formula	symmetry	case	functional	volume per atom [Å3/atom]	experiment
La2MoO6	I-42m	at 12 GPa	PET-OMAD-S (machine-learned potential)	15.1	La2MoO6 (I-42m) at ambient pressure: volume = 14.85 Å³/atom (diffraction)